Computed values

| crystal | symmetry | theory | atomic volume [Å^3/atom] | experiment |
|---|---|---|---|---|
| Ca5(BO3)3F | Cm | optB88-vdW | 13 | volume 12.59 Å³/atom (diffraction) |
| Au3 Ho1 | Pmmn, orthorhombic | vdW-DF3-opt2 | 19 | volume 19.13 Å³/atom (diffraction) |
| L12-ordered Fe₃Pt | - | LDA | 11 | volume 12.97 Å³/atom (diffraction) |
| Ce1 P2 S7 Tl2 | P2₁/c, monoclinic | PBEsol | 25 | volume 25.06 Å³/atom (175 K, diffraction) |
| neodymium dititanate (Nd₂Ti₂O₇) | P2₁, monoclinic | PBEsol | 12 | volume 12.25 Å³/atom (diffraction) |
| yellow indium(I) chloride | - | r²SCAN+rVV10 | 28 | volume 29.56 Å³/atom (diffraction) |
| P2 S8 Zn3 | P4̄n2, tetragonal | vdW-DF3-opt2 | 21 | volume 21.31 Å³/atom (diffraction) |
| orthorhombic lithium gallium selenide | - | RPBE | 25 | volume 22.98 Å³/atom (diffraction) |
| MnP-type nickel monosilicide | - | LDA | 12 | volume 12.09 Å³/atom (diffraction) |
| FeGe(OH)6 | P1 | B3LYP | 8 | - |
| gamma-CuTi-type ZrAg | - | PBEsol | 19 | volume 19.85 Å³/atom (diffraction) |
| orthorhombic CsPbBr3 | Pnma | PBEsol | 39 | volume 39.83 Å³/atom (diffraction) |
| iridium trisilicide (IrSi₃) | P6₃mc, hexagonal | r²SCAN0 | 15 | volume 13.57 Å³/atom (diffraction) |
| phosphoric acid (H₃PO₄) | P2₁/c, monoclinic | rev-vdW-DF2 | 10 | volume 9.51 Å³/atom (295 K, diffraction) |
| natalyite (NaVSi₂O₆) | - | vdW-DF3-opt2 | 11 | volume 10.67 Å³/atom (296 K, diffraction) |
| potassium dimolybdate (K₂Mo₂O₇) | P1̄, triclinic | revPBE+D3 | 16 | volume 15.79 Å³/atom (diffraction) |
| orthorhombic calcium bromide | - | r2SCAN | 33 | volume 32.74 Å³/atom (diffraction) |
| silver orthoperiodate (Ag₅IO₆) | R3̄c, rhombohedral | PBEsol | 13 | volume 13.63 Å³/atom (diffraction) |
| Sr(OH)2 | Pnma | BLYP | 13 | - |
| GaBr3 | P21/c | PET-OMATPES (a learned potential that was trained on r²SCAN), at its own relaxed structure and not DFT's | 35 | volume 32.76 Å³/atom (diffraction) |
| Hg3 Se4 Tl2 | C2/c, monoclinic | HSE06 | 31 | volume 27.26 Å³/atom (293 K, diffraction) |
| NdAlGe | I41md | PBE0 | 22 | - |
| Pb4V2O4(Se2O5)(SeO3)4 | Fdd2 | PBE0 | 16 | volume 15.07 Å³/atom (296 K, diffraction) |
| CdCl2-type nickel iodide | R3̄m, rhombohedral | PBE | 33 | - |